Computed values

Mn<sub>5</sub>S<sub>4</sub>Se (No. 8) was studied in PBEsol, where its volume equals 21.3 Å³ per atom.

Within PET-OMat-S (machine-learned potential), WCu (No. 221) (remark: doubtful: the cell is unstable against strain in DFT) is found to have an elastic constant C11 of 109.0 GPa, an elastic constant C12 of 279.9 GPa and an elastic constant C44 of 127.5 GPa.

Pb<sub>2</sub>HfTiO<sub>6</sub> (No. 123) (under 8 GPa pressure) was studied in WC, where its computed band gap equals 1.62 eV.

Within PBEsol, an atomically thin sheet of GeSe (strained +1.6% along both in-plane axes) is found to have an electron affinity of 3.55 eV.

Within PBE, BC<sub>2</sub>N (No. 17) is found to have a lattice constant a of 3.602 Å, a lattice constant b of 3.650 Å, a lattice constant c of 3.608 Å, a density of 3.420 g/cm³, a mean distance to the nearest neighbour of 1.555 Å and a shortest distance from C to its first shell of neighbours of 1.541 Å.

Within PBE, LiPb<sub>2</sub>O<sub>6</sub>I (No. 225) (remark: doubtful) is found to have a hole mass (harmonic mean over directions) of 1.759 m_e.

Within PBE, orthorhombic tridymite (SiO<sub>2</sub>) (No. 20) is found to have a mean electron mass of 0.55 electron masses. Experiment gives SiO2 (amorphous) an electron mass of 0.5 m_e (film, tunnelling effective mass, thermally grown thin oxide, Fowler-Nordheim tunnelling).

Within PBE, In2Ga3AlSb6 (P3m1) is found to have a lowest optical phonon at the zone centre (negative if imaginary) of 24.64 cm⁻¹.

monoclinic Cr<sub>3</sub>Se<sub>4</sub> was studied in PBE, where its lattice constant a equals 13.33 Å, its lattice constant b equals 3.673 Å, its lattice constant c equals 6.432 Å, its density equals 5.596 g/cm³, its mean distance to the nearest neighbour equals 2.548 Å and its β of the conventional cell equals 117.2 °. Experiment gives it b = 3.607 Å (diffraction, on the paper's own axes) and a density of 5.818 g/cm³ (monoclinic, NiAs-related, X-ray density, X-ray diffraction).

Hf<sub>2</sub>Ti<sub>3</sub>Mo<sub>3</sub>N<sub>8</sub> (No. 6) (+1.5% strain along [001], no Poisson relaxation) was studied in PBE, where its mean distance to the nearest neighbour equals 2.124 Å, its shortest distance from N to its first shell of neighbours equals 2.087 Å and its longest distance from N to its first shell of neighbours equals 2.639 Å.

W<sub>3</sub>Nb<sub>3</sub>PtAg (No. 47) was studied in PBEsol, where its bulk modulus equals 242 GPa.

ZnZrI<sub>6</sub> (No. 146) was studied in LDA, where its volume equals 33.8 Å³ per atom.

Within PBEsol, KMgYN<sub>2</sub> (No. 115) is found to have a static permittivity of 13.1.

Within r2SCAN, Pb<sub>3</sub>Zr<sub>2</sub>TiO<sub>9</sub> (No. 38) ((100) plane strained biaxially by -1.5%) (remark: doubtful) is found to have a mean electron mass of 1.77 electron masses.

Within HSE06@PBE, Tl<sub>2</sub>BrI (No. 123) is found to have a computed smallest direct gap of 2.552 eV.

Within r2SCAN, MoP (No. 187) is found to have a volume of 14.5 Å³ per atom. In the lab, it shows a volume of 14.35 Å³/atom (diffraction).

Ba<sub>3</sub>RuTi<sub>2</sub>O<sub>9</sub> (No. 123) was studied in PBE, where its energy of formation equals -2.68 eV per atom.

Within PBEsol, P<sub>2</sub>Se<sub>5</sub> (No. 43) is found to have a mean electron mass of 0.51 electron masses.

Within PBE+SOC, MoVN2 (P4/mmm) (at 2.5 GPa) is found to have a density of states within about 0.2 eV of the Fermi level of 0.753 states/eV per atom.

CuMnF<sub>4</sub> (No. 65) was studied in PBE+U, where its volume equals 12.6 Å³ per atom.

Within PBE+D3(BJ), CuGaO2 (I4mm) is found to have a density of states within about 0.2 eV of the Fermi level of 0.498 states/eV per atom and a mean Fermi velocity of 3.548 10⁵ m/s.

Within PBEsol, Sr<sub>2</sub>H<sub>2</sub>ClBr (No. 99) (ε_[100] = -1.6%, uniaxial) is found to have a lattice constant c of 7.144 Å, a density of 4.081 g/cm³, a mean distance to the nearest neighbour of 2.665 Å, a shortest distance from H to its first shell of neighbours of 2.438 Å and a longest distance from H to its first shell of neighbours of 2.493 Å.

Si<sub>2</sub>GeN<sub>4</sub> (No. 11) was studied in PBEsol, where its mean electron mass equals 0.43 electron masses.

Within PBE, LiIrZn2 (Fm-3m) is found to have a lowest optical phonon at the zone centre (negative if imaginary) of 157.5 cm⁻¹.